Pb substituting for In in Mo3InTe3 [P63/m] (1 in 4) was studied in r²SCAN+rVV10 (remark: doubtful: it includes the strain energy of another functional's geometry), where its ΔE_sub equals 0.50 eV.

Within DFT-PBEsol, a Pt-for-Ni substitution in NiCoSi4 [P4/mmm] (1 in every 4 substituted) is found to have a ΔE_sub of 0.25 eV.

bcc indium was studied in DFT-PBE (remark: doubtful: the k-mesh, or the interpolation on it, may be too coarse), where its N(E) within ~0.4 eV of EF equals 0.562 states/eV per atom.

Within DFT-r2SCAN, the (101) facet of TlNi2Se2 [I4/mmm] (film thickness 11.0 Å) is found to have a theoretical VBM–CBM gap of 0.00 eV. When bulk TlNi2Se2 (I4/mmm) is measured, the band gap is 0 eV (a metal, no gap).

A sheet of W2MoS3Se3 [Cm] (1 layer) was studied in r²SCAN+D3(BJ), where its formation energy from the elements equals -0.74 eV atom⁻¹.

The (100) facet of ordered Sn0.25Si0.75 [Pmn21] (H-terminated 4.0 Å slab) was studied in WC, where its CBM depth below vacuum equals 3.03 eV.

Within DFT-PBEsol, Fe3Re [P63/mmc] is found to have a V/N of 11.0 Å3/atom.

Within DFT-PBEsol, BaH2 [Pnma] is found to have a theoretical VBM–CBM gap of 2.49 eV.

Within HSE06@PBE, the (0001) facet of low quartz (silica) (film thickness 7.3 Å) is found to have an ionization energy of 9.80 eV. Experimentally, SiO2 (amorphous) has an ionisation energy of 9.4 eV.

PtSnS4 [C2/m] was studied in r²SCAN+D3(BJ), where its average layer spacing d_avg equals 5.654 Å.

Within SevenNet-l3i5 (machine-learned potential), Ag8OF3 [P-3m1] is found to have a formation energy from the elements of -0.55 eV atom⁻¹.

Within GFN1-xTB (tight binding), Si5Ge3 [P1] is found to have a theoretical VBM–CBM gap of 0.00 eV.

A Sn-for-Sb substitution in titanium diantimonide [I4/mcm] (1 in every 16 substituted) was studied in DFT-r2SCAN, where its ΔE_sub equals 0.28 eV.

ordered Hf0.5Zr0.5O2 [Pmmn] was studied in HSE06@PBE, where its theoretical min. direct gap equals 6.279 eV.

Within DFT-PBEsol, a P-for-O substitution in cuprous oxide [Pn-3m] (1 in every 8 substituted) is found to have a length of lattice vector a of 4.312 Å, an average bond length at the dopant site (4 nearest neighbors) of 2.127 Å and a relative change in mean atomic volume of 5.799 %.

Within rSCAN, the (11-20) surface of Cd2STe [R3m] (6.7 Å film) is found to have a CBM depth below vacuum of 4.04 eV.

A two-dimensional crystal of aluminum antimonide was studied in DFT-PBEsol, where its length of lattice vector a equals 3.328 Å and its thickness d from the bottommost to the topmost atom equals 6.184 Å.

Within PBE+D3(BJ), Sr3BaF4Cl4 [I4mm] is found to have a theoretical VBM–CBM gap of 5.76 eV.

ordered NiAl0.5In2.5 [P2/m] was studied in DFT-PBE (remark: doubtful: the cell and its end members may not have kept one structure), where its E_mix (ref. NiAl3 and NiIn3, both R-3m) equals 88.61 meV atom⁻¹.

Ir3Cu [Pm-3m] was studied in DFT (LDA), where its V/N equals 13.3 Å3/atom.

Within RPBE, PdTeSe [C2/m] is found to have a N(E) within ~0.2 eV of EF of 0.459 states/eV per atom.

Within DFT-PBEsol, a neutral Fe-site vacancy in half-Heusler FeTaSb (periodic cell with 24 atoms) (remark: doubtful: the moment doesn't fit the electron count, so bands are partly filled on this k-mesh) is found to have a total magnetization of the cell of 1.604 μB and a highest spin magnetic moment among all atomic sites of 0.149 μB.

The (010) facet of Ag8YCs [C2/m] (film thickness 7.1 Å) was studied in DFT-PBE, where its WF equals 3.67 eV.

Ni2Hf2SiGe [P-4m2] was studied in DFT-PBE, where its E_mix (ref. HfNiSi and HfNiGe, both F-43m) equals 0.217 meV atom⁻¹.

Within DFT-PBE, the (11-20) surface of SiWN2 [P3m1] (8.7 Å film) is found to have a mean distance to the closest neighbouring atom of 1.838 Å, a slab thickness d between the centres of the outermost atoms of 7.961 Å and a smallest interatomic separation of 1.723 Å.

The (001) facet of MoWC [P21/c] (film thickness 12.1 Å) was studied in DFT-PBE (remark: doubtful: it includes the strain energy of another functional's geometry), where its surface energy per unit area equals 3.11 J/m².

A (0001) film of Zn (about 7 Å thick, with Hg for the outermost Zn) was studied in WC, where its WF equals 3.87 eV.

A neutral Pd-on-Fe antisite defect in PdFeSi4 [R-3m] (periodic cell with 24 atoms) was studied in DFT-r2SCAN, where its average nearest-neighbor outward relaxation at the defect site equals 0.137 Å and its largest atomic shift in the host crystal equals 0.170 Å.

The (111) surface of W [Pm-3n] (4.0 Å film) was studied in DFT-r2SCAN (remark: doubtful: it includes the strain energy of another functional's geometry), where its surface energy per unit area equals 3.83 J/m². Experimentally, W (Im-3m) has a mean surface energy of 2.8 J/m² (crystal-vapor).

A two-dimensional crystal of HfSSe was studied in PW91, where its theoretical maximum bandgap in the neighbourhood of the Fermi energy equals 0.823 eV and its theoretical E_gap (HOMO-LUMO) equals 0.823 eV.

Within SevenNet-l3i5 (machine-learned potential), ZnHgCd2S4 [Amm2] is found to have a Voigt–Reuss–Hill shear modulus of 16.44 GPa, a VRH-averaged elastic modulus E of 44.86 GPa, a highest Gamma-point phonon wavenumber of the calculated cell of 287.7 cm⁻¹, an E_mix (ref. Cd3ZnS4 and Hg3ZnS4, both Amm2) of 3.495 meV atom⁻¹, a Hill-averaged Poisson ratio of 0.364 and a polycrystalline longitudinal elastic wave velocity vl of 3.854 km s⁻¹.

Within DFT-r2SCAN, Cd3SeTe2 [P31m] is found to have a V/N of 33.1 Å3/atom.